Computed values

According to MACE-MPA-0 (machine-learned potential), InGaSeTe (space group Cm) (-1.5% biaxial strain in the (100) plane) has a mean atomic volume of 26 Å³/atom. At the rVV10 level, FeTaSe4 (space group P-6m2) (spins alternating (10-10) planes) shows a mean atomic volume of 21 Å³/atom. According to DFT-PBEsol, In2AlAs2Sb (space group P3m1) (at 4 GPa) has a mean atomic volume of 27 Å³/atom. Experiment gives NiSe (P63/mmc) at ambient pressure a volume of 15.55 Å³/atom (diffraction). At the SCAN level, hexagonal NiSe (space group P6_3/mmc) (at 7.5 GPa) shows a mean atomic volume of 14 Å³/atom. In experiments on AgBr (Fm-3m), the volume is 24.07 Å³/atom (diffraction). According to DFT (LDA), rocksalt AgBr has a mean atomic volume of 22 Å³/atom. In the lab, unstrained HfSiO4 (I41/amd) shows a volume of 10.73 Å³/atom (diffraction). At the DFT-PBEsol level, HfSiO4 (space group F-43m) (-2.4% biaxial strain in the (001) plane) shows a mean atomic volume of 23 Å³/atom. At the DFT-PBE level, TmFeBC (space group P41) shows a mean atomic volume of 12 Å³/atom. In experiments on LuTaO4 (P2/c) at ambient pressure, the volume is 11.92 Å³/atom (diffraction). According to DFT-PBEsol, LuTaO4 (space group P-4m2) (at 1.5 GPa) has a mean atomic volume of 11 Å³/atom. Experiment gives unstrained LaAlO3 (Pm-3m) a volume of 11.11 Å³/atom (diffraction). According to DFT-PBEsol, cubic LaAlO3 (space group Pm-3m) (+1% biaxial strain in the (001) plane) has a mean atomic volume of 11 Å³/atom. At the PET-OMAD-S (machine-learned potential) level, InGaN2 (space group Cm) (+2.4% biaxial strain in the (010) plane) shows a mean atomic volume of 14 Å³/atom. At the PET-OMat-S (machine-learned potential) level, CSi7 (space group Amm2) shows a mean atomic volume of 18 Å³/atom. According to DFT-PBE, RbMnTe2 (space group I-4m2) has a mean atomic volume of 35 Å³/atom. At the GFN1-xTB (tight binding) level, InGa3P4 (space group R3m) (-1.2% uniaxial strain along [1-100]) shows a mean atomic volume of 23 Å³/atom. In the lab, TiN (Fm-3m) shows a volume of 9.49 Å³/atom (diffraction). According to AM05, rock-salt TiN (space group Fm-3m) has a mean atomic volume of 9 Å³/atom. At the DFT-PBE level, TaNbO5 (space group Pmm2) (+2% biaxial strain in the (100) plane) shows a mean atomic volume of 15 Å³/atom. According to GFN1-xTB (tight binding), In2PAs (space group Pm) has a mean atomic volume of 27 Å³/atom.